First-principles data

MnCoAgSn (space group F-43m), +1.6% uniaxial strain along [111] | PBEsol | calculated band gap: 0.00 eV
BaCaSn2O6 (space group P4mm), fixed BaCaTi2O6 cell | PBE | mean distance to the nearest neighbour: 2.116 Å | mean distance from the Sn site to its 5 nearest neighbours: 1.987 Å
ordered CaTe0.5Se0.5 (space group P4mm), 50% unlike-species pairs, P4mm ordering | MACE-MPA-0 (machine-learned potential) | energy relative to the P4/nmm order: 6.661 meV/atom
KCoO2 (space group Cmme), (001) biaxial strain, ε = +1% | PET-OMat-S+D3(BJ) (machine-learned potential) | energy relative to the unstrained cell: 1.615 meV/atom | mean in-plane stress, positive in tension: 1.811 GPa
WMoS4, sheet, +0.75% biaxial strain in its plane | GFN1-xTB (tight binding) | lowest optical phonon at the zone centre (negative if imaginary): 114.2 cm⁻¹
NbMo3C2N2 (space group P3m1), +3.6% biaxial strain in the (0001) plane | r2SCAN | density of states within about 0.2 eV of the Fermi level: 0.293 states/eV per atom | energy relative to the unstrained cell: 55.44 meV/atom | mean in-plane stress, positive in tension: 21.67 GPa
HfWO5 (space group I4mm) | r2SCAN | calculated band gap: 1.99 eV
ScAsO4 (space group I-4) | r2SCAN | volume: 22.5 Å³ per atom
cubic Laves phase SrIr2 | r2SCAN | density of states within about 0.2 eV of the Fermi level: 0.965 states/eV per atom
Na2SnWO6 (space group R-3), (0001)-plane biaxial strain: +1.5%, cell clamped out of plane | HSE06@PBE | calculated band gap: 4.52 eV
Sb2STe2 (space group P3m1), (0001) biaxial strain, ε = -2.4% | PET-MAD-S 1.6+D3(BJ) (machine-learned potential) | energy relative to the unstrained cell: 8.174 meV/atom | mean in-plane stress, positive in tension: -1.871 GPa
GaB2N2P (space group P3m1) | PW91 | mean electron mass: 0.41 electron masses
ScFeTa2O8 (space group Imm2) | SevenNet-0 (machine-learned potential) | lowest optical phonon at the zone centre (negative if imaginary): 100.5 cm⁻¹
Na4SbTaAs4 (space group I222) | PBE | volume: 29.1 Å³ per atom
NaV2O5 (space group Pmmn), at 12 gigapascals | PBEsol | lattice constant a: 3.665 Å | lattice constant b: 11.25 Å | lattice constant c: 3.823 Å | density: 4.318 g/cm³ | mean distance to the nearest neighbour: 1.817 Å | shortest distance from V to its first shell of neighbours: 1.637 Å [lab value: NaV2O5 (Pmmn): a = 3.61, b = 11.311, c = 4.8 Å (295 K, diffraction, on the paper's own axes); NaV2O5 (α', Pmn21) at ambient pressure: density 3.47 g/cm³ (X-ray density from lattice constants)]
LaAlTa2O8 (space group P2) | PBEsol (remark: doubtful) | mean electron mass: 2.80 electron masses
KBa3Ru2O9 (space group P63/mmc) | r2SCAN (remark: doubtful: it includes the strain energy of another functional's geometry) | energy of formation: -2.04 eV per atom
CoMgF4 (space group Cmmm) | SevenNet-0 (machine-learned potential) | lowest optical phonon at the zone centre (negative if imaginary): 70.85 cm⁻¹
Fe2PtNi (space group P4mm) | MACE-MPA-0 (machine-learned potential) | elastic constant C44: 114.2 GPa
rock-salt GaAs (space group Fm-3m) | LAK | calculated band gap: 0.00 eV [lab value: GaAs (cubic, F-43m): band gap 1.42 eV (direct)]
Be4CrAl (space group P-3m1) | PBE | volume: 9.5 Å³ per atom
GeSe, sheet | PBEsol (remark: without LO-TO splitting) | top optical phonon: 238 cm⁻¹
TeMoO6 (space group P4mm) | PBEsol | bulk modulus: 181 GPa
ordered BeTe0.25Se0.75 (space group P-43m) | HSE06@PBE | calculated smallest direct gap: 2.824 eV
TiCrCo4 (space group F-43m), (001) biaxial strain, ε = -0.75% | PBE | density: 7.713 g/cm³ | mean distance to the nearest neighbour: 2.455 Å | shortest distance from Cr to its first shell of neighbours: 2.731 Å | longest distance from Cr to its first shell of neighbours: 2.863 Å | strain normal to the (001) plane: 0.552 %
Cs2AgFeF6 (space group P-3m1) | PBE+U | net moment: 0.17 μB per atom
Li2AlInI6 (space group Fm-3m) | PET-OMat-S (machine-learned potential) | volume: 43.1 Å³ per atom
Ir2NiAg2Cu7 (space group Pmm2) | r2SCAN+rVV10 | energy of formation: 0.18 eV per atom
W3ReS4Te4 (space group Pm) | PET-OMat-S (machine-learned potential) (remark: doubtful: it includes the strain energy of another functional's geometry) | energy of formation: -0.28 eV per atom
BaCaTi2O6 (space group P4/mmm), (001) biaxial strain, ε = +1% | PBEsol | mean electron mass: 0.56 electron masses
BAl7N8 (space group P3m1) | PET-OMAD-S (machine-learned potential) | volume: 9.9 Å³ per atom
Hf2N2O (space group Cmc21) | LDA (remark: doubtful: it includes the strain energy of another functional's geometry) | energy of formation: -2.33 eV per atom